{"compound": "Li2LaO6I", "space_group": "R-3", "system": "at 8 GPa", "method": "r2SCAN meta-GGA", "lowest optical phonon frequency at Γ (imaginary shown as negative) [cm-1]": 116.7, "mean high-frequency relative permittivity": 3.490, "polarization-averaged long-wavelength refractive index": 1.868, "birefringence n_∥ − n_⊥ relative to the optic axis": 0.068}
{"compound": "alpha-tin monosulfide", "system": "ε_biax = +3% in the (001) plane, all other strains zero", "method": "HSE06 hybrid DFT", "lowest optical phonon frequency at Γ (imaginary shown as negative) [cm-1]": 29.21}
{"compound": "Cd2ZnSe3", "space_group": "P3m1, #156", "method": "DFT (PBEsol)", "lowest optical phonon frequency at Γ (imaginary shown as negative) [cm-1]": 31.05, "direction-averaged lattice contribution to the thermal conductivity at 300 K [W/m-K]": 5.022, "κ_ph(300 K) perpendicular to the c axis [W/m-K]": 4.909, "κ_L along the c axis at 300 K [W/m-K]": 5.250, "mean κ_lat of the monoisotopic crystal at T = 300 K [W/m-K]": 5.133, "experiment": "Cd2ZnSe3 (alloy, P63mc): thermal conductivity 2.449 W/(m K) (295 K, photopyroelectric diffusivity and effusivity)"}
{"compound": "Ag2CdGeSe2Te2", "space_group": "Fmm2, #42", "method": "DFT (PBEsol)", "lowest optical phonon frequency at Γ (imaginary shown as negative) [cm-1]": 21.87, "direction-averaged lattice contribution to the thermal conductivity at 300 K [W/m-K]": 0.813, "mean κ_lat of the monoisotopic crystal at T = 300 K [W/m-K]": 0.816}
{"compound": "BaZnS2", "space_group": "R-3m", "method": "PET-OMat-S (machine-learned potential)", "lowest optical phonon frequency at Γ (imaginary shown as negative) [cm-1]": 75.94}
{"compound": "TiBiS2", "space_group": "P-6m2", "method": "PET-OMat-S (machine-learned potential)", "lowest optical phonon frequency at Γ (imaginary shown as negative) [cm-1]": 45.30}
{"compound": "FeRu3Al4", "space_group": "P4/mmm", "system": "on the lattice of FeNi3Al4", "method": "DFT (PBEsol)", "lowest optical phonon frequency at Γ (imaginary shown as negative) [cm-1]": 124.6}
{"compound": "Ra2ZnSeO6", "space_group": "Fm-3m, #225", "method": "HSE06 hybrid DFT", "lowest optical phonon frequency at Γ (imaginary shown as negative) [cm-1]": 59.55}
{"compound": "In2Al3PAs4", "space_group": "I-4m2", "system": "+2.4% shear strain between [001] and [100]", "method": "DFT (PBEsol)", "lowest optical phonon frequency at Γ (imaginary shown as negative) [cm-1]": 46.58}
{"compound": "NaVCl6", "space_group": "R-3, #148", "method": "r2SCAN meta-GGA", "lowest optical phonon frequency at Γ (imaginary shown as negative) [cm-1]": 52.14}
{"compound": "CePdAs", "space_group": "P63/mmc", "method": "DFT (PBEsol)", "lowest optical phonon frequency at Γ (imaginary shown as negative) [cm-1]": 10.76}
{"compound": "Ta3In", "space_group": "P4/mmm", "system": "+1.2% biaxial strain in the (100) plane", "method": "r2SCAN meta-GGA", "lowest optical phonon frequency at Γ (imaginary shown as negative) [cm-1]": 106.2}
{"compound": "CdZn3Se3Te", "space_group": "P3m1, #156", "method": "BEEF-vdW", "lowest optical phonon frequency at Γ (imaginary shown as negative) [cm-1]": 30.12}
{"compound": "Zr4Ga3Si5", "space_group": "Cm", "method": "r2SCAN meta-GGA", "lowest optical phonon frequency at Γ (imaginary shown as negative) [cm-1]": 112.4}
{"compound": "Y2IrSi", "space_group": "Amm2, #38", "method": "HSE06 hybrid DFT", "lowest optical phonon frequency at Γ (imaginary shown as negative) [cm-1]": 89.20}
{"compound": "CdZr3N", "space_group": "Pmmm, #47", "method": "DFT (PBEsol)", "lowest optical phonon frequency at Γ (imaginary shown as negative) [cm-1]": 91.18, "dimensionless electron–phonon coupling λ_el-ph": 0.388, "electronic mean free path at T = 300 K [nm]": 4.671}
{"compound": "HfMoSe2Te2", "space_group": "P-3m1, #164", "method": "rVV10", "lowest optical phonon frequency at Γ (imaginary shown as negative) [cm-1]": 23.68}
{"compound": "Ga4PAsSb2", "space_group": "P-4m2, #115", "method": "WC", "lowest optical phonon frequency at Γ (imaginary shown as negative) [cm-1]": 49.47}
{"compound": "NiPdZn2As2", "space_group": "P-4m2, #115", "system": "+1.5% [100] uniaxial strain, lateral dimensions fixed", "method": "PET-OMat-S (machine-learned potential)", "lowest optical phonon frequency at Γ (imaginary shown as negative) [cm-1]": 58.50}
{"compound": "CuC2N2Te2", "space_group": "P-1, #2", "method": "r2SCAN+D3(BJ)", "lowest optical phonon frequency at Γ (imaginary shown as negative) [cm-1]": -58.64}
{"compound": "CsZnScF6", "space_group": "P312", "method": "r2SCAN meta-GGA", "lowest optical phonon frequency at Γ (imaginary shown as negative) [cm-1]": 58.89, "mean high-frequency relative permittivity": 2.049, "polarization-averaged long-wavelength refractive index": 1.431, "birefringence n_∥ − n_⊥ relative to the optic axis": -0.033}
{"compound": "V3Mo5", "space_group": "P4/mmm, #123", "method": "HSE06 hybrid DFT", "lowest optical phonon frequency at Γ (imaginary shown as negative) [cm-1]": 64.69}
{"compound": "Rb2PdOSe", "space_group": "Imm2, #44", "method": "r2SCAN+D3(BJ)-ATM", "lowest optical phonon frequency at Γ (imaginary shown as negative) [cm-1]": 52.84, "polarization-averaged long-wavelength refractive index": 2.235}
{"compound": "Sn2SSe", "space_group": "I41/amd, #141", "system": "at 2 gigapascals", "method": "WC", "lowest optical phonon frequency at Γ (imaginary shown as negative) [cm-1]": 49.42}